Computed values

Sn3Ge4Si (space group P-43m) | HSE06 | calculated band gap 0.43 eV
Be6Cu7 (space group I4/mmm) | r²SCAN | formation energy -0.10 eV/atom
CuTlO (space group C2/m) | r2SCAN+U | calculated least direct gap 1.39 eV | calculated band gap with spin-orbit coupling 0.82 eV
Tl2Te2O7 (space group P1) | r²SCAN | bulk modulus 80 GPa
hafnon (HfSiO4) | r²SCAN | mean linear thermal expansion at 300 K in the full quasi-harmonic approximation by r2SCAN 2.8 10⁻⁶/K | share of the positive part of the expansion at 300 K that modes with a negative Grüneisen parameter cancel, by r2SCAN 15 %; vs expt.: linear thermal expansion coefficient 2.77 10⁻⁶/K (polycrystal, 298 K, high-temperature XRD)
V3ZnC2 (space group P63/mmc) | r²SCAN | calculated band gap 0.00 eV
In2HgSe2 (space group P-6m2) | r2SCAN with independent particles and HSE06's gap | spread of the onset of absorption between polarisations 1.20 eV | electronic permittivity by independent particles 7.67 | limiting solar efficiency of a film 500 nm thick 28.3 % | absorption coefficient at 589 nm 2.78 per μm
BiTmO3 (space group R-3) | HSE06 | volume 15.0 Å³/atom
CaW4C4 (space group I4/m), spin-orbit: if heavy | the bands' velocities (r2SCAN, with PBEsol's spin-orbit correction) | plasma energy in r2SCAN, with any correction for spin-orbit coupling 3.15 eV
GaZnTa4C(110) slab (space group F-43m) | r²SCAN | surface energy 2.61 J/m2
AlInP2 (space group I-42d) | r²SCAN | electronic permittivity by r2SCAN 8.33
NiMg3Si2O8(01-18) slab (space group R-3m) | r2SCAN+U | surface energy 1.91 J/m2
Bi2Sn2Ca7 (space group R-3m), temperature: 900, bands: hse06, doping: 19 | r2SCAN's bands fitted to HSE06's (with spin-orbit coupling) | band gap of the bands used, in HSE06 with spin-orbit coupling, negative for an overlap 0.93 eV
Th4GeSi (space group I422) | r²SCAN | net magnetic moment 0.00 μB/atom
beta-SbO2 | r2SCAN+rVV10 | net magnetic moment 0.00 μB/atom
GaTlO2 (space group P212121) | r2SCAN+rVV10 | density 8.15 g/cm³ | cohesive energy 4.36 eV/atom